Simulation summary

## elpasolite Cs2NaYBr6, (001) in-plane biaxial strain of +1.6%, no out-of-plane cell relaxation
DFT-PBEsol results
strain energy: 2.090 meV atom⁻¹
mean in-plane stress (negative in compression): 0.632 GPa

## Zr3Se (Cmcm), +1.5% strain applied along the [010] axis
DFT-HSE06 results
cell volume per atom: 21 Å³/atom

## PbMgSeTe (P2/m)
DFT-PBEsol results
ΔE_f: -0.7 eV per atom

## Hf3S5Te (P31m)
r²SCAN+D3(BJ) results
bulk modulus: 33 GPa

## Y2IrCo3 (R-3m)
DFT-PBEsol results
remark: doubtful: it relaxed to a cell whose proportions differ from the given one's by over 8%
cell volume per atom: 15 Å³/atom

## NbSTe (Cm), pressure: 3 GPa
rev-vdW-DF2 results
remark: doubtful: the average over energy may be far from the value at the Fermi level itself, and can even change the other way
average DOS within approximately ±0.4 eV of the Fermi level: 0.693 states/eV per atom

## InAl4P2As3 (Imm2), on the lattice of InGa4P2As3
DFT-r2SCAN results
CBM effective mass: 0.34 m_0

## CaCo5 (P6/mmm)
DFT (LDA) results
remark: doubtful: it includes the strain energy of another functional's geometry
ΔE_f: 0.2 eV per atom

## LaAg2BiS4 (P2/m)
MACE-MPA-0 (machine-learned potential) results
ΔE_f: -0.8 eV per atom

## CdZrN2 (I41/amd)
WC results
remark: doubtful: it includes the strain energy of another functional's geometry
ΔE_f: -0.8 eV per atom

## Mo2S2SeTe (P3m1), (0001) biaxial strain, ε = -3%
DFT (LDA) results
computed electronic band gap: 0.6 eV

## ordered Ga0.6Al0.4As (I-4m2), (001) biaxial strain, ε = +2%
DFT-PBEsol results
computed electronic band gap: 0.6 eV
experiment: Ga0.6Al0.4As (alloy, F-43m): band gap = 1.92 eV (film, 296 K, band-edge photoluminescence peak energy, composition by AES)

## Zn3CrO6 (R3)
DFT-r2SCAN results
cell volume per atom: 11 Å³/atom

## InAl5As4Sb2 (P3m1)
DFT-PBEsol results
remark: without LO-TO splitting
highest Γ-point phonon frequency: 351 1/cm

## Ti3Cr2C2N3 (I4mm)
r²SCAN+SOC results
magnetization M: 0.5 μ_B/atom

## CBr2OS (P21/c)
HSE06+D3(BJ) results
cell volume per atom: 24 Å³/atom

## Ti4Si2SnPb (P2/m)
DFT-HSE06 results
remark: without LO-TO splitting
highest Γ-point phonon frequency: 444 1/cm

## NaInAsH (P63mc)
MACE-MPA-0 (machine-learned potential) results
VRH shear modulus G: 14.30 GPa
isotropic Young's modulus in the Voigt–Reuss–Hill (VRH) scheme: 35.88 GPa
C11: 58.08 GPa
C12: 19.36 GPa
C13: 13.47 GPa
C33: 27.43 GPa

## C18H10Cl2O2S2 (P-1), pressure: 1 GPa
rVV10 results
cell volume per atom: 10 Å³/atom
experiment: C18H10Cl2O2S2 (P-1) at ambient pressure: volume = 11.20 Å³/atom (130 K, diffraction)

## Ni7Co (R-3m)
EAM (force field) results
C11: 193.2 GPa
C12: 82.02 GPa
C13: 38.93 GPa
C33: 236.6 GPa
C44: 12.21 GPa

## GeTe3 (P21/m)
DFT-HSE06 results
computed electronic band gap: 0.0 eV

## OsS2Br12 (C2/m)
DFT (LDA) results
remark: doubtful: it includes the strain energy of another functional's geometry
ΔE_f: -0.4 eV per atom

## ZnTe (P42/mnm), +4.5% shear deformation between [110] and [001]
DFT-HSE06 results
computed electronic band gap: 2.2 eV
experiment: unstrained ZnTe (cubic, F-43m): band gap = 2.26 eV (300 K)

## cubic KNbO3, pressure: 12 GPa
HSE06+BSE results
refractive index at 589 nm including excitonic effects: 2.546
experiment: KNbO3 (Amm2) at ambient pressure: refractive index = 2.3